Calculated properties

## GePb₅Sn₆ (space group P3m1, trigonal)
PET-OMat-S (machine-learned potential) results
remark: without LO-TO splitting
ω_max(Γ): 186 cm-1

## Hf₃N₄Y₂ (space group P3̄m1, trigonal)
PET-OMat-S (machine-learned potential) results
remark: without LO-TO splitting
ω_max(Γ): 529 cm-1

## MgHg2Te3 (space group Cmc21)
PET-MAD-S 1.6+D3(BJ) (machine-learned potential) results
remark: without LO-TO splitting
ω_max(Γ): 261 cm-1

## ordered In₀.₅Al₀.₅Ni (space group P4/mmm, tetragonal)
hybrid DFT (HSE06) results
remark: without LO-TO splitting
ω_max(Γ): 306 cm-1

## CdO₆Pb₂Se (space group Fm3̄m, cubic)
SevenNet-0 (machine-learned potential) results
remark: without LO-TO splitting
ω_max(Γ): 654 cm-1

## CrCuV₂ (space group P4/mmm, tetragonal)
hybrid DFT (HSE06) results
remark: without LO-TO splitting
ω_max(Γ): 343 cm-1

## ordered Mg₀.₅Zn₀.₅S (space group P3m1, trigonal)
DFT-LDA results
remark: without LO-TO splitting
ω_max(Γ): 376 cm-1

## ClLaO₄Sb₂ (space group P4/mmm, tetragonal)
SevenNet-l3i5 (machine-learned potential) results
remark: without LO-TO splitting
ω_max(Γ): 505 cm-1

## AuIrZr₂ (space group Pmc2₁, orthorhombic)
PET-OMat-S (machine-learned potential) results
remark: without LO-TO splitting
ω_max(Γ): 222 cm-1

## orthorhombic Se₂Si, (001) biaxial strain, ε∥ = +3%, ε⊥ = 0
MACE-MPA-0+D3(BJ) (machine-learned potential) results
remark: without LO-TO splitting
ω_max(Γ): 454 cm-1
observed: unstrained Se2Si (bulk chain structure of edge-sharing tetrahedra, Ibam): highest zone-centre phonon 515 cm⁻¹ (Raman)

## Mg₃TiZr₂ (space group P4/mmm, tetragonal)
DFT (PBEsol) results
remark: without LO-TO splitting
ω_max(Γ): 279 cm-1

## CdMg₃Te₆Zn₂ (space group Cm, monoclinic)
PET-MAD-S 1.6 (machine-learned potential) results
remark: without LO-TO splitting
ω_max(Γ): 275 cm-1

## CoNbPt₂ (space group P4/mmm, tetragonal)
hybrid DFT (HSE06) results
remark: without LO-TO splitting
ω_max(Γ): 187 cm-1

## Co₂Fe₈PdPt (space group C2/m, monoclinic)
MACE-MPA-0 (machine-learned potential) results
remark: without LO-TO splitting
ω_max(Γ): 259 cm-1

## Co₄Cr₃Sn₂ (space group P3̄m1, trigonal)
PET-OMat-S (machine-learned potential) results
remark: not the ground state; without LO-TO splitting
ω_max(Γ): 261 cm-1

## IrRh6Cd (space group P4/mmm)
DFT (PBEsol) results
remark: without LO-TO splitting
ω_max(Γ): 239 cm-1